Crystal	Theory	Formation energy from the elements [eV atom⁻¹]	measured
h-magnesia	r²SCAN+rVV10	-2.95	MgO (Fm-3m): formation enthalpy -601.7 kJ/mol, or -3.118 eV/atom (298 K, Kubaschewski thermochemical tables)